{"compound": "CrVWO6", "space_group": "P42nm", "method": "r2SCAN+U", "maximum magnetic moment on an individual atom [μ_B]": 2.42, "saturation magnetization [T]": 0.00, "E(lowest non-FM order) − E(FM) [meV per magnetic atom]": -6}
{"compound": "YAc2O3I3", "space_group": "P21/m", "system": "non-spin-polarized", "method": "r2SCAN+rVV10", "ΔHf [eV per atom]": -3.1}
{"compound": "FeO", "space_group": "I41md", "method": "r2SCAN+U", "maximum magnetic moment on an individual atom [μ_B]": 3.48, "saturation magnetization [T]": 0.00, "E(lowest non-FM order) − E(FM) [meV per magnetic atom]": -11, "measured": "FeO (Fm-3m): ordered moment 4.03 μB (for Fe, for the composition Fe₀.₉₉O, at 8 K, by neutron diffraction, on a powder)"}
{"compound": "BaAgGe5", "space_group": "I-4m2", "method": "r2SCAN", "ΔHf [eV per atom]": -0.1}
{"compound": "C8N4S2", "space_group": "Imm2", "method": "r2SCAN+rVV10", "V/N [Å³/atom]": 18}
{"compound": "Tl2PoSe4", "space_group": "Pmc21", "method": "r2SCAN+rVV10", "ΔHf [eV per atom]": -0.2}
{"compound": "CsPbBr2Cl", "space_group": "Pnma", "method": "PBEsol", "ΔHf [eV per atom]": -1.4}
{"compound": "CsCrSe2", "space_group": "Fd-3m", "method": "PBE", "calculated E_gap [eV]": 0.4}